1. beta-sodium tetrahydridoborate in P42/nmc: GGA-PBE orientation-averaged shear modulus G 9.64 GPa, E (polycrystalline average) 24.8 GPa, Poisson's ratio (polycrystalline average) 0.284
2. Ta4AlC3 MAX phase: vdW-DF3-opt2 orientation-averaged shear modulus G 155 GPa, E (polycrystalline average) 384 GPa, Poisson's ratio (polycrystalline average) 0.237, C11 452 GPa, C12 153 GPa, C13 151 GPa [observed: shear modulus 132 GPa, Young's modulus 324 GPa, Poisson's ratio 0.23 (β)]
3. Co3O4 in Fd-3m: LAK orientation-averaged shear modulus G 91.2 GPa, E (polycrystalline average) 241 GPa, Poisson's ratio (polycrystalline average) 0.319, C11 302 GPa, C12 180 GPa, C13 180 GPa [observed: shear modulus 83.7 GPa (polycrystal, 295 K, resonant ultrasound spectroscopy), Young's modulus 219 GPa (polycrystal, 295 K, resonant ultrasound spectroscopy), Poisson's ratio 0.308 (polycrystal, 295 K, resonant ultrasound spectroscopy)]
4. antifluorite diberyllium boride in Fm-3m: revTPSS orientation-averaged shear modulus G 113 GPa, E (polycrystalline average) 270 GPa, Poisson's ratio (polycrystalline average) 0.196, C11 264 GPa, C12 89.8 GPa, C13 89.8 GPa [observed: shear modulus 123 GPa (ceramic, ultrasonic velocity)]
5. tetraberyllium boride in P4/nmm: r²SCAN orientation-averaged shear modulus G 160 GPa, E (polycrystalline average) 348 GPa, Poisson's ratio (polycrystalline average) 0.0869, C11 385 GPa, C12 -16.5 GPa, C13 50.4 GPa [observed: shear modulus 135 GPa (ceramic, contains BeO and BeB2 impurities and some porosity), Poisson's ratio 0.094 (ceramic, 1.5% voids)]
6. B20 CoSi in P213: RPBE orientation-averaged shear modulus G 111 GPa, E (polycrystalline average) 283 GPa, Poisson's ratio (polycrystalline average) 0.273, C11 348 GPa, C12 138 GPa, C13 138 GPa [observed: C11 354.3 GPa (single crystal, 6.5 K, sound velocities), C12 133.2 GPa (single crystal, 6.5 K, sound velocities)]